First-principles data

r²SCAN gives the (01-15) surface of Rh2O3 (space group R-3c) a γ_surf of 1.99 J/m2.

Quantum ESPRESSO (PBE, equivalent core) gives the H3C–Si–O–Si(NH)–F dimer under +0.5% strain a 2p core-level shift (CLS) of the left silicon atom of 1.29 eV and a Si 2p CLS (right atom) of 2.20 eV.

r²SCAN gives Ir3Zn2B2 (space group P-4m2, No. 115) a calculated bandgap energy of 0.00 eV.

r²SCAN predicts that GdHI (space group P-6m2, No. 187) has an enthalpy of formation of -0.90 eV/atom.

VASP (PBEsol with hybrid band edges) gives WS2 with 25% MoS2, doped with 10^20.6 cm⁻³ Nb, grown at 1025 °C with anion share 1 a base-10 logarithm of the hole concentration per cm³ of 20.60, a log10 concentration at the solubility limit (at./cm³) of 20.42 and a dopant chemical potential relative to saturation of 0.166 eV.

As measured, Sc4Rh7Ge6 (Im-3m) has a density of 8.269 g/cm³ (U4Re7Si6 type, 293 K). r²SCAN predicts that Sc4Rh7Ge6 (space group Im-3m, No. 229) has a volumetric mass density of 8.28 g/cm^3, a ΔE vs. competing phases of -62 meV atom⁻¹, an atomization energy per atom of 5.54 eV/atom and a density of states at the Fermi level of 0.44 per eV per atom.

r²SCAN+rVV10 gives claudetite II (As2O3) (space group P21/c) a self-trapping energy E_ST of a hole of 0.42 eV and a self-trapped hole (STH) level above E_v of 1.42 eV.

GGA-PBEsol gives a wurtzite (2H) Al3GaN4 layer 9 µm thick with a dopant density of 2 × 10^15 cm^-3 a ΔE vs. binaries of 4.5 meV atom⁻¹.

r²SCAN predicts that Pd3CdH2 (space group Cmmm) has an enthalpy of formation of -0.20 eV/atom.

RPBE predicts that Rh/Ru(0001) at 60 °C and 100 Pa (remark: counted from water less hydrogen) has a ΔE_O of 0.74 eV.

Experimentally, NbBO4 (I41/amd) has a volume of 8.81 Å³/atom (diffraction). r²SCAN+rVV10 gives NbBO4 (space group I4_1/amd, No. 141) a volume per atom of 8.8 A^3/atom.

Our DFT code (r²SCAN) gives AlSb with 33% GaSb, doped with 10^19.9 cm⁻³ Mg, grown at 700 °C with anion share 0.6 a base-10 logarithm of the hole concentration per cm³ of 19.90, an acceptor level above the valence band maximum of 0.0238 eV, a compensating charge density (log10 of the value in cm⁻³) of 16.46 and a dopant chemical potential relative to saturation of 0.0568 eV.

In experiments on YIr2Si2 (P4/nmm), the volume is 16.12 Å³/atom (293 K, diffraction). r²SCAN predicts that YIr2Si2 (space group Pnma, No. 62) (spin-unpolarized) has a volume per atom of 16.4 A^3/atom.

GGA-PBE gives the (111) surface of L12 TaCo3 (space group Pm-3m) (no spin) a work function φ of 4.89 eV.

VASP (PBEsol) predicts that 550 °C-annealed InP with an AlP content of 15% and zinc doping of 10^18.3 cm⁻³ (growth conditions: 720 °C, anion share 0.75, 10^−1 bar hydrogen) has a base-10 logarithm of the hole concentration per cm³ of 18.16, an acceptor level above the valence band maximum of 0.0449 eV, a compensating charge density (log10 of the value in cm⁻³) of 14.53 and a dopant chemical potential relative to saturation of -0.208 eV.

Measurements on BaIn2O4 (monoclinic, P21/c) find a band gap of 2.8 eV (powder, diffuse reflectance). DD-r²SCANH with spin-orbit coupling predicts that BaIn2O4 (space group P2_1/m, No. 11) has a calculated bandgap energy of 4.88 eV.